Crystal & Symmetry & System & Method & Cell volume per atom [Å³/atom] & expt. \\
\hline
Pb2Ge3S2Se3 & R3m & at 0.5 GPa & DFT (PBEsol) & 22.9 & - \\
LaAuMgSb$_2$ & P3m1, trigonal & - & AM05 & 29.7 & - \\
cinnabar-type HgSe & - & -1.5% isotropic strain within the (11$\bar{2}$0) plane & r2SCAN+D3(BJ)-ATM & 26.2 & unstrained HgSe (F-43m): volume 28.15 Å³/atom (diffraction) \\
HfTiAg & P4/nmm, tetragonal & - & PET-OMAD-S (machine-learned potential) & 18.2 & - \\
Pt5NiSi3 & Amm2 & - & r2SCAN meta-GGA & 14.0 & - \\
wurtzite GaP & - & - & DFT (PBEsol) & 20.1 & GaP (F-43m): volume 20.24 Å³/atom (diffraction) \\
AlYSn$_2$ & I4/mmm, tetragonal & - & DFT (PBEsol) & 22.9 & - \\
IrRu & Pmmn, orthorhombic & - & DFT (PBEsol) & 13.7 & - \\
IrRhCdPb & F-43m & - & PET-OMat-S (machine-learned potential) & 18.0 & - \\
TiRuRhAl & Imm2, orthorhombic & - & DFT (PBEsol) & 13.6 & - \\
TaPt$_5$ & Cmmm, orthorhombic & under 8 GPa & r2SCAN-L & 15.4 & - \\
Hf2SiN & P63/mmc & - & HSE12s & 14.7 & - \\
NaZnSH & R-3m & - & rev-vdW-DF2 & 16.7 & - \\
SrCa$_2$SnO & P4/mmm, tetragonal & - & DFT (PBEsol) & 23.5 & - \\
TaZn7 & Fm-3m & - & PET-OMat-S (machine-learned potential) & 15.5 & - \\
RbNaMgO$_2$ & C2/c, monoclinic & - & B3LYP & 16.3 & - \\
ZnAl2S4 & P-42m & - & HSE06 hybrid DFT & 20.8 & ZnAl2S4 (Fd-3m): volume 17.88 Å³/atom (diffraction) \\
WMoSe4 & Cm & - & optB88-vdW & 21.6 & - \\
In$_3$BN$_3$P & P3m1, trigonal & -1% isotropic strain within the (11$\bar{2}$0) plane & optB88-vdW & 15.2 & - \\
YV2Ga2 & I4/mmm & - & PET-OMat-S (machine-learned potential) & 17.8 & - \\
HfSnPtSe6 & P312 & - & r2SCAN+rVV10 & 25.3 & - \\
Ta$_2$O$_5$ & Pmmn, orthorhombic & -1% isotropic strain within the (001) plane & DFT (PBEsol) & 13.6 & unstrained Ta2O5 (Pmmm): volume 12.73 Å³/atom (diffraction) \\
Ba$_2$TaSnO$_6$ & P4/mmm, tetragonal & -0.75% strain applied along the [110] axis & r2SCAN+SOC & 14.4 & - \\
Pt$_5$Tl & Cmmm, orthorhombic & - & r2SCAN meta-GGA & 16.3 & - \\